Relaxed structures from a DFT study of Ru on Al's site in MgAl2O4 (Fd-3m)

They can include metastable forms and reference structures, such as a clean host or a free molecule. Learned potentials proposed many of the starting structures, and made any amorphous part.

A periodic cell (Al23Mg12O48Ru, net moment 1 μB), relaxed in HSE06 with forces of up to 0.53 eV/Å left:
84
Lattice="-8.0847 -4.0424 4.0424 -4.0424 4.0424 8.0847 -4.0424 8.0847 -4.0424" pbc="T T T"
Al -4.016 6.11 -1.99
O -5.94 6.179 -1.914
O -9.967 3.957 -0.12
O -4.158 6.19 -0.086
O -5.966 7.972 -0.105
Al -2.022 2.023 -0.001
Al -8.063 4.043 -0.019
Al -6.061 6.064 0
O -3.93 1.911 0.109
O -6.157 4.155 0.104
O -7.965 5.938 0.087
Mg -7.07 1.015 1.01
Mg -11.137 5.03 0.988
Mg -7.068 9.107 1.008
O -3.932 0.109 1.91
O -10.181 1.937 1.944
O -2.134 1.912 1.911
O -7.963 4.129 1.884
O -6.183 5.949 1.913
Al -2.023 0.003 2.024
Al -4.04 2.021 2.021
Al -6.058 4.04 2.017
Al -8.107 6.019 1.991
O -8.227 7.92 2.022
O -8.177 -0.107 2.142
Al -10.069 0.032 2.056
O -5.946 2.131 2.131
O -4.149 3.934 2.132
O -10.027 6.147 2.098
O -12.244 3.957 2.158
Mg -5.051 -1.014 3.03
Mg -5.05 7.063 3.028
Mg -9.071 3.056 3.054
O -8.202 -1.916 3.923
O -9.983 -0.107 3.947
O -4.151 2.133 3.932
O -5.948 3.929 3.934
O -8.252 6.016 3.873
O -10.103 7.92 3.898
Al -8.083 0 4.042
Al -6.059 2.02 4.043
Al -4.039 4.043 4.041
Al -10.133 6.019 4.017
Ru -8.082 8.07 4.043
O -6.183 0.107 4.137
Al -12.144 4.043 4.061
O -7.964 1.916 4.161
O -10.241 4.128 4.161
O -12.038 5.938 4.16
O -6.064 8.253 4.187
O -7.913 10.147 4.211
Mg -11.115 1.015 5.055
Mg -7.068 5.047 5.057
Mg -11.117 9.108 5.057
O -7.988 0.107 5.942
O -10.212 5.949 5.942
Al -6.096 -0.033 6.029
O -6.165 1.89 5.96
O -12.021 4.155 5.968
O -3.932 4.156 5.951
Al -8.082 2.02 6.066
Al -10.107 4.04 6.067
Al -12.125 6.064 6.063
O -7.938 8.253 6.061
O -9.994 2.131 6.179
O -8.191 3.929 6.177
O -14.039 6.179 6.185
O -5.957 6.194 6.167
O -12.23 7.972 6.159
Mg -9.095 -1.014 7.074
Mg -5.054 3.036 7.071
Mg -9.097 7.063 7.074
O -8.193 2.133 7.974
O -9.993 3.934 7.976
O -12.211 6.19 7.967
Al -10.104 2.021 8.085
Al -8.084 4.043 8.086
Al -14.115 6.11 8.109
O -10.214 0.109 8.193
O -12.015 1.911 8.195
O -6.174 4.156 8.192
O -10.214 1.912 9.991
Al -10.1 0.003 10.102
Al -12.126 2.023 10.103

A periodic cell (Al23Mg12O48Ru, charge -1), relaxed in HSE06:
84
Lattice="-8.0847 -4.0424 4.0424 -4.0424 4.0424 8.0847 -4.0424 8.0847 -4.0424" pbc="T T T"
Al -4.009 6.091 -1.992
Al -6.063 8.081 -2.011
O -5.945 6.177 -1.911
O -9.953 3.957 -0.13
O -4.165 6.203 -0.072
O -5.978 7.974 -0.1
Al -2.017 2.023 -0.004
Al -8.056 4.042 -0.027
Al -6.061 6.064 0
O -3.93 1.908 0.11
O -6.145 4.154 0.1
O -7.958 5.924 0.072
Mg -7.084 1.015 1.011
Mg -11.141 4.996 0.983
Mg -7.086 9.092 1.035
O -3.934 0.11 1.912
O -2.135 1.91 1.911
O -7.953 4.128 1.871
O -6.179 5.95 1.91
Al -10.08 0.038 2.045
O -10.165 1.965 1.96
Al -4.04 2.021 2.021
Al -6.06 4.046 2.011
Al -8.114 6.036 1.992
O -8.271 7.894 1.952
O -5.945 2.133 2.131
O -4.146 3.933 2.13
O -10.043 6.119 2.082
O -8.166 -0.114 2.158
O -12.254 3.957 2.171
Mg -5.051 -1.015 3.043
Mg -5.076 7.078 3.046
Mg -9.066 3.089 3.058
O -8.197 -1.931 3.927
O -4.151 2.134 3.933
O -5.948 3.934 3.931
O -8.27 5.99 3.855
O -10.173 7.894 3.854
O -9.967 -0.114 3.959
Al -8.083 0 4.042
Al -6.064 2.02 4.046
Al -4.04 4.042 4.042
Al -10.133 6.036 4.011
Ru -8.084 8.084 4.043
O -6.198 0.114 4.126
Al -12.152 4.042 4.069
O -7.968 1.931 4.157
O -10.254 4.128 4.171
O -12.053 5.924 4.167
O -5.993 8.275 4.231
O -7.895 10.18 4.23
Mg -11.114 1.015 5.041
Mg -7.079 5.068 5.046
Mg -11.09 9.092 5.039
O -7.999 0.114 5.926
O -3.929 4.151 5.95
O -10.214 5.95 5.946
Al -6.085 -0.038 6.04
O -6.171 1.905 5.954
O -12.025 4.153 5.98
Al -8.079 2.02 6.061
Al -10.114 4.046 6.065
Al -12.125 6.064 6.063
O -12.225 7.974 6.147
Al -14.136 8.081 6.061
O -7.894 8.275 6.132
O -9.994 2.133 6.18
O -8.194 3.933 6.177
O -14.036 6.178 6.18
O -5.952 6.18 6.173
Mg -9.079 7.078 7.049
Mg -9.081 -1.015 7.073
Mg -5.044 3.016 7.081
O -8.192 2.134 7.974
O -9.995 3.933 7.979
O -12.197 6.203 7.96
Al -10.104 2.021 8.085
Al -8.083 4.043 8.085
Al -14.117 6.091 8.116
O -10.213 0.109 8.19
O -12.015 1.908 8.195
O -6.175 4.151 8.196
O -10.213 1.91 9.99
Al -12.128 2.023 10.108

A periodic cell (Al23Mg12O48Ru, charge -2, net moment 1 μB), relaxed in HSE06:
84
Lattice="-8.0847 -4.0424 4.0424 -4.0424 4.0424 8.0847 -4.0424 8.0847 -4.0424" pbc="T T T"
Al -3.988 6.147 -1.985
Al -6.073 8.09 -1.994
O -5.944 6.2 -1.914
O -9.877 4.012 -0.168
Al -8.013 4.042 -0.069
O -4.189 6.213 -0.052
O -6.016 7.975 -0.069
Al -2.021 2.026 -0.01
Al -6.061 6.064 0
O -3.934 1.914 0.1
O -6.107 4.152 0.069
O -7.934 5.914 0.051
Mg -11.183 4.894 0.941
Mg -7.095 1.026 1.007
Mg -7.116 9.08 1.093
O -7.915 4.074 1.795
O -3.942 0.113 1.913
O -2.147 1.918 1.912
O -6.179 5.927 1.914
O -8.297 7.822 1.917
Al -10.076 0.086 2.048
O -10.118 2.016 2.007
Al -4.04 2.021 2.021
Al -6.05 4.037 1.994
Al -8.135 5.981 1.984
O -10.09 6.068 2.035
Al -10.132 7.998 1.993
O -5.934 2.124 2.13
O -4.138 3.929 2.129
O -8.159 -0.112 2.164
O -12.293 4.012 2.248
Mg -5.047 -1.026 3.055
Mg -9.025 3.189 3.1
Mg -5.132 7.089 3.075
O -8.353 5.666 3.772
O -10.208 7.822 3.828
O -8.204 -1.942 3.921
O -4.146 2.128 3.942
O -5.938 3.925 3.931
O -9.96 -0.112 3.965
Al -8.083 0 4.042
Al -4.04 4.042 4.042
Al -10.14 5.981 3.989
Ru -8.083 8.086 4.041
O -6.206 0.112 4.118
Al -6.06 2.017 4.051
Al -12.194 4.042 4.111
O -7.961 1.942 4.163
O -10.33 4.073 4.21
O -12.073 5.914 4.191
O -5.958 8.348 4.256
O -7.812 10.507 4.313
Mg -11.118 1.026 5.03
Mg -7.086 5.074 5.039
Mg -11.032 9.08 5.009
O -8.006 0.112 5.919
O -3.93 4.159 5.94
O -10.211 5.928 5.946
O -6.166 1.89 5.959
O -12.056 4.152 6.018
Al -8.073 2.017 6.065
Al -10.131 4.037 6.075
Al -12.125 6.064 6.063
O -12.193 7.975 6.109
Al -14.118 8.091 6.052
O -9.995 2.124 6.191
O -8.193 3.925 6.186
O -14.039 6.2 6.181
O -5.958 6.195 6.167
O -7.869 8.348 6.167
Mg -9.049 7.089 6.992
Mg -9.07 -1.026 7.078
Mg -5.037 3.009 7.088
O -12.176 6.213 7.936
O -8.183 2.128 7.978
O -9.996 3.929 7.986
Al -10.104 2.021 8.084
Al -8.083 4.042 8.085
Al -14.109 6.147 8.137
O -10.212 0.113 8.183
O -12.025 1.914 8.191
O -6.185 4.159 8.195
O -10.212 1.918 9.978
Al -12.134 2.026 10.104

A periodic cell (Al23Mg12O48Ru, charge -3), relaxed in HSE06:
84
Lattice="-8.0847 -4.0424 4.0424 -4.0424 4.0424 8.0847 -4.0424 8.0847 -4.0424" pbc="T T T"
Al -3.979 6.198 -1.992
Al -6.084 8.105 -1.974
O -5.941 6.226 -1.916
O -9.797 4.071 -0.213
Al -7.969 4.042 -0.115
Al -2.019 2.022 -0.017
O -6.066 4.151 0.029
O -7.911 5.914 0.042
Al -6.061 6.065 0
O -4.213 6.217 -0.039
O -6.058 7.978 -0.03
O -3.935 1.92 0.091
Mg -11.218 4.788 0.906
Mg -7.1 1.039 1.003
Mg -7.15 9.075 1.154
O -7.869 4.014 1.715
O -3.948 0.117 1.913
O -2.159 1.929 1.911
O -6.183 5.904 1.919
O -8.311 7.768 1.94
Al -4.04 2.022 2.02
O -10.086 2.059 2.033
Al -6.038 4.024 1.975
Al -8.148 5.929 1.987
O -10.118 6.026 2.004
Al -10.136 7.958 1.989
Al -10.071 0.127 2.054
O -5.921 2.115 2.13
O -4.133 3.927 2.127
O -8.156 -0.107 2.163
O -12.338 4.071 2.325
Mg -5.044 -1.04 3.059
Mg -8.988 3.296 3.134
Mg -5.194 7.094 3.109
O -8.438 5.317 3.683
O -10.206 7.763 3.81
O -8.202 -1.943 3.92
O -5.935 3.926 3.931
O -9.958 -0.108 3.968
Al -8.081 0 4.042
O -4.145 2.123 3.95
Al -4.046 4.042 4.048
Al -10.135 5.929 3.979
O -6.202 0.107 4.116
Al -6.061 2.021 4.058
Ru -8.096 8.086 4.056
O -7.96 1.943 4.162
Al -12.238 4.042 4.155
O -12.086 5.91 4.215
O -10.408 4.015 4.254
O -5.979 8.401 4.271
O -7.723 10.856 4.398
Mg -11.121 1.038 5.02
Mg -7.117 5.132 5.01
Mg -10.966 9.076 4.976
O -8.008 0.108 5.918
O -3.929 4.159 5.936
O -10.21 5.9 5.944
O -6.166 1.881 5.957
Al -14.099 8.102 6.041
Al -8.066 2.02 6.063
Al -10.151 4.022 6.086
O -12.095 4.148 6.059
Al -12.126 6.062 6.063
O -12.154 7.976 6.067
O -9.995 2.113 6.202
O -8.194 3.925 6.189
O -14.044 6.223 6.186
O -5.955 6.204 6.169
O -7.85 8.407 6.167
Mg -9.017 7.093 6.925
Mg -9.061 -1.039 7.081
Mg -5.008 2.954 7.119
O -12.166 6.213 7.913
O -8.173 2.123 7.979
O -9.996 3.926 7.992
Al -10.103 2.02 8.084
Al -8.076 4.042 8.078
O -10.211 0.115 8.177
O -12.033 1.919 8.189
O -6.188 4.16 8.196
Al -14.113 6.198 8.15
O -10.213 1.927 9.965
Al -12.14 2.021 10.105

A periodic cell (Al23Mg12O48Ru, charge +2, net moment 3 μB), relaxed in DD-RSH-CAM with forces of up to 0.22 eV/Å left:
84
Lattice="-8.0847 -4.0424 4.0424 -4.0424 4.0424 8.0847 -4.0424 8.0847 -4.0424" pbc="T T T"
Al -4.036 6.128 -1.956
O -5.919 6.172 -1.912
O -9.988 3.936 -0.103
O -4.148 6.175 -0.101
O -5.943 7.962 -0.118
Al -2.021 2.02 0.01
Al -8.07 4.042 -0.012
Al -6.061 6.064 0
O -3.921 1.908 0.115
O -6.179 4.165 0.117
O -7.975 5.952 0.101
Mg -7.049 1.004 1.014
Mg -11.121 5.074 1.004
Mg -7.032 9.139 0.962
O -3.92 0.11 1.903
O -10.236 1.886 1.888
O -2.135 1.907 1.908
O -7.98 4.149 1.905
O -6.204 5.955 1.912
Al -2.026 0.012 2.014
Al -4.04 2.021 2.021
Al -6.055 4.031 2.028
Al -8.088 6 1.957
O -8.192 -0.103 2.132
Al -10.04 0 2.085
O -5.946 2.136 2.134
O -12.228 3.936 2.137
O -4.161 3.933 2.139
O -8.186 7.979 2.127
O -9.972 6.198 2.153
Mg -5.055 -1.004 3.008
Mg -9.087 3.011 3.038
Mg -5.003 7.031 2.992
O -8.202 -1.896 3.923
O -9.992 -0.103 3.933
O -4.16 2.135 3.927
O -5.95 3.924 3.931
O -8.189 6.17 3.936
O -9.998 7.98 3.939
Al -8.082 0 4.042
Al -6.06 2.023 4.032
Al -4.038 4.043 4.04
Al -10.168 6 4.037
Ru -8.086 8.082 4.041
Al -12.137 4.042 4.054
O -10.22 4.15 4.145
O -12.024 5.952 4.15
O -6.169 8.191 4.146
O -7.975 9.998 4.149
O -6.173 0.103 4.152
O -7.964 1.897 4.161
Mg -11.11 1.004 5.076
Mg -7.032 5.014 5.093
Mg -11.163 9.139 5.093
O -12.008 4.165 5.945
O -10.213 5.955 5.921
Al -6.124 0 6.001
O -7.973 0.103 5.952
O -6.17 1.879 5.955
O -3.929 4.16 5.953
O -7.979 8.191 5.955
Al -8.093 2.023 6.065
Al -10.097 4.031 6.07
Al -12.125 6.064 6.063
O -9.991 2.136 6.179
O -8.194 3.924 6.174
O -14.037 6.172 6.206
O -5.953 6.205 6.172
O -12.242 7.962 6.181
Mg -5.09 3.071 7.035
Mg -9.116 -1.004 7.07
Mg -9.133 7.032 7.122
O -8.198 2.135 7.965
O -9.986 3.933 7.964
O -12.225 6.175 7.977
Al -10.104 2.021 8.085
Al -8.084 4.043 8.086
Al -14.081 6.128 8.089
O -10.222 0.11 8.205
O -12.01 1.908 8.204
O -6.172 4.16 8.196
O -10.217 1.907 9.99
Al -10.11 0.012 10.099
Al -12.115 2.02 10.104

A periodic cell (Al23Mg12O48Ru, charge +1, net moment 2 μB), relaxed in DD-RSH-CAM with forces of up to 0.29 eV/Å left:
84
Lattice="-8.0847 -4.0424 4.0424 -4.0424 4.0424 8.0847 -4.0424 8.0847 -4.0424" pbc="T T T"
Al -4.026 6.124 -1.981
O -5.929 6.173 -1.915
O -9.975 3.941 -0.112
O -4.154 6.18 -0.104
O -5.954 7.963 -0.115
Al -2.022 2.022 0.001
Al -8.068 4.042 -0.014
Al -6.061 6.064 0
O -3.925 1.908 0.112
O -6.169 4.164 0.114
O -7.968 5.947 0.104
Mg -7.057 1.011 1.011
Mg -11.126 5.053 0.995
Mg -7.048 9.121 0.986
O -3.925 0.111 1.904
O -10.213 1.912 1.921
O -2.138 1.907 1.906
O -7.969 4.141 1.897
O -6.194 5.954 1.914
Al -2.026 0.006 2.016
Al -4.04 2.021 2.021
Al -6.055 4.037 2.025
Al -8.097 6.003 1.98
O -8.179 -0.106 2.142
Al -10.044 0.016 2.06
O -5.943 2.136 2.137
O -12.239 3.944 2.145
O -4.156 3.931 2.138
O -9.994 6.173 2.121
O -8.207 7.956 2.11
Mg -5.054 -1.009 3.021
Mg -9.082 3.031 3.047
Mg -5.025 7.054 3.019
O -8.204 -1.905 3.922
O -9.989 -0.106 3.93
O -4.156 2.134 3.929
O -5.947 3.924 3.932
O -8.232 6.109 3.907
O -10.061 7.931 3.906
Al -8.083 0 4.042
Al -6.058 2.02 4.041
Al -4.038 4.043 4.043
Al -10.154 6.013 4.029
Ru -8.079 8.089 4.04
Al -12.14 4.042 4.056
O -6.177 0.106 4.154
O -7.961 1.905 4.163
O -10.232 4.142 4.154
O -12.032 5.94 4.155
O -6.103 8.236 4.179
O -7.935 10.063 4.178
Mg -11.112 1.009 5.064
Mg -7.054 5.03 5.069
Mg -11.14 9.115 5.065
O -7.985 0.107 5.942
O -10.217 5.951 5.934
Al -6.12 -0.016 6.024
O -6.171 1.884 5.959
O -12.013 4.16 5.953
O -3.928 4.159 5.951
O -7.958 8.213 5.976
Al -8.089 2.023 6.065
Al -10.104 4.037 6.067
Al -12.125 6.063 6.063
O -9.991 2.136 6.179
O -8.196 3.926 6.176
O -14.032 6.177 6.193
O -5.952 6.2 6.167
O -12.237 7.967 6.174
Mg -9.108 -1.011 7.072
Mg -5.07 3.054 7.057
Mg -9.117 7.049 7.1
O -8.199 2.136 7.967
O -9.987 3.931 7.967
O -12.219 6.187 7.971
Al -10.104 2.021 8.085
Al -8.084 4.042 8.085
Al -14.098 6.112 8.097
O -10.22 0.111 8.201
O -12.009 1.907 8.203
O -6.176 4.161 8.194
O -10.216 1.907 9.99
Al -10.105 0.006 10.102
Al -12.119 2.02 10.105

A periodic cell (Al23Mg12O48Ru, net moment 1 μB), relaxed in DD-RSH-CAM:
84
Lattice="-8.0847 -4.0424 4.0424 -4.0424 4.0424 8.0847 -4.0424 8.0847 -4.0424" pbc="T T T"
Al -4.016 6.103 -1.99
O -5.937 6.179 -1.911
O -9.966 3.947 -0.122
O -4.161 6.193 -0.092
O -5.961 7.967 -0.111
Al -2.021 2.022 -0.001
Al -8.065 4.042 -0.017
Al -6.062 6.064 0
O -3.926 1.906 0.114
O -6.162 4.16 0.11
O -7.962 5.934 0.092
Mg -7.071 1.014 1.011
Mg -11.134 5.029 0.99
Mg -7.069 9.103 1.005
O -3.928 0.112 1.907
O -10.187 1.936 1.938
O -2.138 1.907 1.908
O -7.961 4.138 1.883
O -6.186 5.948 1.91
Al -2.022 0.001 2.024
Al -4.04 2.021 2.021
Al -6.058 4.042 2.018
Al -8.107 6.024 1.99
O -8.235 7.921 2.029
O -8.182 -0.11 2.148
Al -10.068 0.034 2.057
O -5.943 2.135 2.134
O -4.153 3.93 2.135
O -10.021 6.149 2.104
O -12.247 3.947 2.159
Mg -5.051 -1.014 3.03
Mg -5.045 7.067 3.029
Mg -9.073 3.056 3.052
O -8.205 -1.914 3.92
O -9.976 -0.11 3.943
O -4.155 2.136 3.927
O -5.944 3.926 3.93
O -8.249 6.046 3.876
O -10.095 7.921 3.89
Al -8.083 0 4.042
Al -6.059 2.02 4.042
Al -4.039 4.042 4.041
Al -10.135 6.024 4.018
Ru -8.083 8.085 4.042
O -6.189 0.11 4.141
Al -12.142 4.042 4.059
O -7.961 1.915 4.164
O -10.242 4.138 4.164
O -12.033 5.934 4.163
O -6.07 8.248 4.194
O -7.916 10.124 4.208
Mg -11.114 1.014 5.054
Mg -7.069 5.043 5.056
Mg -11.12 9.103 5.055
O -7.983 0.11 5.936
O -3.928 4.159 5.946
O -10.214 5.948 5.939
Al -6.097 -0.034 6.028
O -6.17 1.89 5.955
O -12.015 4.16 5.962
Al -8.082 2.02 6.066
Al -10.107 4.042 6.066
Al -12.125 6.064 6.063
O -7.93 8.248 6.055
O -9.99 2.135 6.182
O -8.195 3.926 6.18
O -14.036 6.179 6.188
O -5.953 6.195 6.171
O -12.235 7.968 6.164
Mg -9.094 -1.014 7.073
Mg -5.054 3.042 7.071
Mg -9.096 7.067 7.08
O -8.197 2.136 7.97
O -9.99 3.93 7.972
O -12.217 6.193 7.964
Al -10.104 2.021 8.084
Al -8.084 4.042 8.086
Al -14.115 6.103 8.108
O -10.218 0.112 8.197
O -12.01 1.906 8.199
O -6.179 4.159 8.197
O -10.217 1.907 9.987
Al -10.101 0.001 10.103
Al -12.125 2.022 10.103

A periodic cell (Al23Mg12O48Ru, charge -1), relaxed in DD-RSH-CAM:
84
Lattice="-8.0847 -4.0424 4.0424 -4.0424 4.0424 8.0847 -4.0424 8.0847 -4.0424" pbc="T T T"
Al -4.009 6.091 -1.993
Al -6.062 8.08 -2.012
O -5.943 6.179 -1.909
O -9.952 3.952 -0.132
O -4.168 6.207 -0.077
O -5.972 7.969 -0.106
Al -2.017 2.023 -0.004
Al -8.058 4.042 -0.025
Al -6.061 6.064 0
O -3.925 1.904 0.114
O -6.15 4.159 0.106
O -7.955 5.92 0.077
Mg -7.084 1.015 1.011
Mg -11.14 4.999 0.985
Mg -7.088 9.088 1.028
O -3.931 0.113 1.908
O -2.139 1.906 1.908
O -7.95 4.133 1.869
O -6.18 5.948 1.908
Al -10.08 0.038 2.045
O -10.169 1.962 1.956
Al -4.04 2.021 2.021
Al -6.06 4.047 2.012
Al -8.114 6.036 1.993
O -8.274 7.892 1.955
O -5.942 2.137 2.134
O -4.15 3.93 2.134
O -10.039 6.123 2.086
O -8.17 -0.117 2.163
O -12.257 3.952 2.173
Mg -5.051 -1.015 3.044
Mg -5.069 7.081 3.047
Mg -9.068 3.086 3.057
O -8.201 -1.929 3.923
O -4.155 2.138 3.928
O -5.943 3.929 3.927
O -8.273 5.993 3.852
O -10.17 7.892 3.85
O -9.962 -0.117 3.955
Al -8.083 0 4.042
Al -6.064 2.02 4.046
Al -4.04 4.042 4.042
Al -10.132 6.037 4.011
Ru -8.084 8.084 4.043
O -6.203 0.117 4.13
Al -12.15 4.042 4.067
O -7.964 1.929 4.161
O -10.256 4.133 4.174
O -12.048 5.92 4.17
O -5.995 8.278 4.234
O -7.892 10.176 4.232
Mg -11.114 1.015 5.04
Mg -7.081 5.063 5.044
Mg -11.097 9.088 5.037
O -7.995 0.117 5.922
O -3.925 4.155 5.945
O -10.216 5.948 5.945
Al -6.085 -0.038 6.04
O -6.173 1.903 5.951
O -12.019 4.158 5.974
Al -8.079 2.02 6.061
Al -10.113 4.047 6.064
Al -12.125 6.064 6.063
Al -14.137 8.08 6.062
O -7.891 8.278 6.129
O -9.991 2.137 6.183
O -8.198 3.929 6.182
O -14.034 6.179 6.182
O -5.949 6.182 6.175
O -12.231 7.969 6.152
Mg -9.081 -1.015 7.073
Mg -5.042 3.022 7.083
Mg -9.077 7.082 7.057
O -8.197 2.138 7.969
O -9.991 3.929 7.975
O -12.202 6.207 7.957
Al -10.104 2.021 8.085
Al -8.083 4.043 8.085
Al -14.118 6.091 8.116
O -10.216 0.113 8.194
O -12.011 1.904 8.199
O -6.18 4.156 8.2
O -10.217 1.906 9.986
Al -12.129 2.023 10.108

A periodic cell (Al23Mg12O48Ru, charge -2, net moment 1 μB), relaxed in DD-RSH-CAM:
84
Lattice="-8.0847 -4.0424 4.0424 -4.0424 4.0424 8.0847 -4.0424 8.0847 -4.0424" pbc="T T T"
Al -3.989 6.143 -1.987
Al -6.071 8.088 -1.996
O -5.944 6.2 -1.914
O -9.88 4.003 -0.169
Al -8.02 4.042 -0.063
O -4.191 6.219 -0.057
O -6.007 7.969 -0.078
Al -2.022 2.026 -0.01
Al -6.061 6.064 0
O -3.929 1.91 0.106
O -6.116 4.159 0.078
O -7.931 5.908 0.056
Mg -11.179 4.902 0.946
Mg -7.097 1.026 1.007
Mg -7.115 9.074 1.076
O -7.914 4.082 1.797
O -3.937 0.117 1.91
O -2.15 1.913 1.91
O -6.179 5.928 1.914
O -8.3 7.82 1.911
Al -10.079 0.085 2.046
O -10.124 2.01 2.001
Al -4.04 2.021 2.021
Al -6.052 4.04 1.996
Al -8.134 5.984 1.987
O -10.085 6.074 2.041
Al -10.129 7.999 1.995
O -5.931 2.129 2.132
O -4.143 3.926 2.132
O -8.164 -0.116 2.17
O -12.293 4.003 2.245
Mg -5.047 -1.026 3.057
Mg -9.029 3.182 3.095
Mg -5.117 7.096 3.074
O -8.353 5.677 3.772
O -10.214 7.82 3.825
O -8.21 -1.942 3.915
O -4.151 2.133 3.936
O -5.933 3.92 3.927
O -9.955 -0.116 3.961
Al -8.083 0 4.042
Al -4.04 4.042 4.042
Al -10.138 5.984 3.991
Ru -8.083 8.086 4.042
O -6.211 0.116 4.123
Al -6.059 2.017 4.052
Al -12.187 4.042 4.105
O -7.955 1.942 4.169
O -10.327 4.082 4.21
O -12.068 5.908 4.193
O -5.952 8.35 4.258
O -7.812 10.496 4.313
Mg -11.118 1.026 5.028
Mg -7.09 5.061 5.035
Mg -11.048 9.074 5.01
O -8.002 0.116 5.914
O -3.925 4.164 5.935
O -10.211 5.928 5.946
O -6.166 1.892 5.958
O -12.047 4.158 6.009
Al -8.073 2.017 6.066
Al -10.129 4.04 6.073
Al -12.125 6.064 6.063
O -12.202 7.969 6.118
Al -14.121 8.088 6.054
O -9.993 2.129 6.194
O -8.198 3.92 6.191
O -14.039 6.2 6.181
O -5.957 6.192 6.168
O -7.866 8.35 6.172
Mg -9.051 7.096 7.008
Mg -9.068 -1.026 7.078
Mg -5.033 3.023 7.092
O -12.181 6.219 7.933
O -8.189 2.132 7.974
O -9.993 3.926 7.982
Al -10.104 2.021 8.084
Al -8.083 4.042 8.085
Al -14.112 6.143 8.136
O -10.215 0.117 8.187
O -12.019 1.91 8.196
O -6.19 4.164 8.199
O -10.215 1.914 9.975
Al -12.135 2.025 10.103

A periodic cell (Al23Mg12O48Ru, charge -3), relaxed in DD-RSH-CAM:
84
Lattice="-8.0847 -4.0424 4.0424 -4.0424 4.0424 8.0847 -4.0424 8.0847 -4.0424" pbc="T T T"
Al -3.977 6.2 -1.989
Al -6.083 8.102 -1.975
O -5.939 6.227 -1.917
O -9.797 4.062 -0.217
Al -7.973 4.042 -0.11
Al -2.02 2.022 -0.018
O -6.074 4.158 0.036
O -7.908 5.908 0.043
Al -6.061 6.065 0
O -4.215 6.223 -0.04
O -6.051 7.971 -0.037
O -3.93 1.915 0.095
Mg -11.217 4.787 0.906
Mg -7.101 1.039 1.004
Mg -7.15 9.067 1.141
O -7.866 4.023 1.714
O -3.944 0.121 1.91
O -2.163 1.924 1.91
O -6.185 5.902 1.918
O -8.314 7.759 1.936
Al -10.075 0.129 2.05
Al -4.04 2.022 2.02
O -10.088 2.057 2.031
Al -6.04 4.026 1.976
Al -8.149 5.927 1.984
O -10.115 6.029 2.006
Al -10.133 7.956 1.992
O -5.918 2.119 2.132
O -4.137 3.923 2.13
O -8.162 -0.11 2.168
O -12.341 4.062 2.326
Mg -5.044 -1.04 3.06
Mg -8.989 3.297 3.134
Mg -5.181 7.102 3.109
O -8.445 5.323 3.676
O -10.205 7.754 3.809
O -8.21 -1.943 3.913
O -4.151 2.127 3.946
O -5.93 3.92 3.925
O -9.953 -0.11 3.962
Al -8.081 0 4.042
Al -4.047 4.042 4.048
Al -10.137 5.927 3.977
O -6.207 0.11 4.122
Al -6.06 2.021 4.06
Ru -8.093 8.086 4.053
O -7.953 1.944 4.17
Al -12.234 4.042 4.151
O -12.084 5.904 4.217
O -10.408 4.024 4.257
O -5.975 8.41 4.273
O -7.717 10.85 4.405
Mg -11.121 1.038 5.02
Mg -7.123 5.117 5.004
Mg -10.98 9.067 4.975
O -8.003 0.111 5.914
O -3.923 4.165 5.931
O -10.21 5.899 5.942
O -6.168 1.884 5.956
Al -14.1 8.1 6.042
Al -8.065 2.02 6.064
Al -10.15 4.025 6.085
O -12.088 4.156 6.052
Al -12.125 6.062 6.063
O -12.161 7.969 6.075
O -9.993 2.119 6.206
O -8.2 3.92 6.194
O -14.043 6.225 6.188
O -5.953 6.201 6.17
O -7.849 8.415 6.166
Mg -9.016 7.102 6.939
Mg -9.061 -1.039 7.081
Mg -5.002 2.969 7.125
O -12.168 6.219 7.91
O -8.178 2.127 7.974
O -9.994 3.922 7.988
Al -10.103 2.021 8.084
Al -8.076 4.042 8.077
O -10.214 0.119 8.181
O -12.028 1.914 8.195
O -6.193 4.165 8.202
Al -14.11 6.2 8.152
O -10.215 1.923 9.961
Al -12.142 2.022 10.105
